- triclinic Ga$_{3}$Al$_{3}$As$_{4}$P$_{2}$ in P1, #1: DFT (PBEsol) mean high-frequency relative permittivity 10.66, long-wavelength refractive index n$_{∞}$ averaged over polarisation directions 3.265
- ilmenite MgSnO$_{3}$: DFT (PBE) mean high-frequency relative permittivity 3.893, long-wavelength refractive index n$_{∞}$ averaged over polarisation directions 1.973, double refraction (n$_{e}$ − n$_{o}$) -0.097
- CsKSe in F-43m: AM05 mean high-frequency relative permittivity 3.453, long-wavelength refractive index n$_{∞}$ averaged over polarisation directions 1.858, double refraction (n$_{e}$ − n$_{o}$) 0.000
- orthorhombic In$_{2}$B$_{3}$N$_{5}$ in Imm2, #44: DFT (PBEsol) mean high-frequency relative permittivity 6.780, long-wavelength refractive index n$_{∞}$ averaged over polarisation directions 2.604
- cubic Be$_{4}$Se$_{3}$S in P$\bar{4}$3m, #215: DFT (PBEsol) mean high-frequency relative permittivity 5.954, long-wavelength refractive index n$_{∞}$ averaged over polarisation directions 2.440, double refraction (n$_{e}$ − n$_{o}$) 0.000
- Ge3N4 in I-43d: AM05 mean high-frequency relative permittivity 5.830, long-wavelength refractive index n$_{∞}$ averaged over polarisation directions 2.414, double refraction (n$_{e}$ − n$_{o}$) 0.000; vs experiment: Ge3N4 (Fd-3m): refractive index 2.4 (Brillouin scattering combined with laser ultrasonics)
- cubic Ba$_{4}$TiSn$_{3}$O$_{12}$ in Im$\bar{3}$m, #229: DFT (PBE) mean high-frequency relative permittivity 5.117, long-wavelength refractive index n$_{∞}$ averaged over polarisation directions 2.262, double refraction (n$_{e}$ − n$_{o}$) 0.000
- tetragonal SiGe$_{5}$N$_{8}$ in I$\bar{4}$, #82: DFT (PBEsol) mean high-frequency relative permittivity 5.596
- monoclinic Bi$_{4}$I$_{3}$Br in Cm, #8: PBE+D3(BJ) (remark: doubtful) mean high-frequency relative permittivity 10.65, long-wavelength refractive index n$_{∞}$ averaged over polarisation directions 3.264
- ScAlO3 in R3c: DFT (PBEsol) mean high-frequency relative permittivity 4.242, long-wavelength refractive index n$_{∞}$ averaged over polarisation directions 2.060, double refraction (n$_{e}$ − n$_{o}$) -0.063
- cubic Rb$_{3}$NaH$_{4}$ in Pm$\bar{3}$m, #221: DFT (PBE) mean high-frequency relative permittivity 2.967, long-wavelength refractive index n$_{∞}$ averaged over polarisation directions 1.723, double refraction (n$_{e}$ − n$_{o}$) 0.000
- HfZrTi2O8 in P1: DFT (PBE) mean high-frequency relative permittivity 6.226, long-wavelength refractive index n$_{∞}$ averaged over polarisation directions 2.495
- CaCdSn2O6 in R3: DFT (PBE) mean high-frequency relative permittivity 4.398, long-wavelength refractive index n$_{∞}$ averaged over polarisation directions 2.097
- orthorhombic Si$_{2}$GeN$_{4}$ in Imma, #74: r2SCAN+D3(BJ)-ATM mean high-frequency relative permittivity 5.326
- orthorhombic SnGeO$_{4}$ in F222, #22: DFT (PBEsol) (remark: doubtful) mean high-frequency relative permittivity 4.200, long-wavelength refractive index n$_{∞}$ averaged over polarisation directions 2.050
- tetragonal LaBiAl$_{2}$O$_{6}$ in I$\bar{4}$2m, #121: DFT (PBE) mean high-frequency relative permittivity 5.969